crystal  symmetry  case  functional  remark  result  experiment
In1 Sb1 Te3  -  freestanding sheet, +3.2% in-plane biaxial strain  PBEsol  doubtful  IP 5.44 eV  -
Cr2AlBi  P21  -  LDA  -  V/N 15.4 A^3/atom  -
Cl1 N1 Zr1  -  freestanding sheet, +1.2% in-plane biaxial strain  WC  -  E(ε) − E(0) 3.589 meV atom⁻¹; average in-plane stress (tensile positive) 1.992 N/m  -
tetragonal Ca1 F4 Fe1  I4/mcm  -  PBEsol  -  V/N 12.6 A^3/atom  -
TiTaSi2  P4/mmm  -  r²SCAN  -  DOS within ~0.2 eV of E_F 0.542 states/eV per atom; mean carrier speed at the Fermi energy 4.576 10⁵ m/s; polycrystalline shear modulus in the Voigt-Reuss-Hill approximation 56.00 GPa; E_Hill 148.7 GPa; elastic constant C11 216.2 GPa; elastic constant C12 160.5 GPa  -
ilmenite-type LiTaO3  R-3  [11-20]–[0001] shear strain: +5.4%  HSE06@PBE  -  theoretical smallest valence-to-conduction band gap at the same k-point 6.307 eV  unstrained LiTaO3 (R3c): smallest direct gap = 4.9 eV (298 K)
C15 Laves phase TaV2  -  -  PBEsol  -  V/N 14.6 A^3/atom  volume = 15.29 Å³/atom (diffraction)
trigonal Al1 Hf1 N3 Ti3  P-3m1  -  PET-OMat-S (machine-learned potential)  -  elastic constant C44 132.1 GPa; Poisson's ratio (Hill) 0.228; longitudinal sound velocity v_l (polycrystalline) 7.252 km/s; transverse acoustic velocity v_T in polycrystalline form 4.303 km/s; elastic-constant Debye temperature T_D 619.1 K  -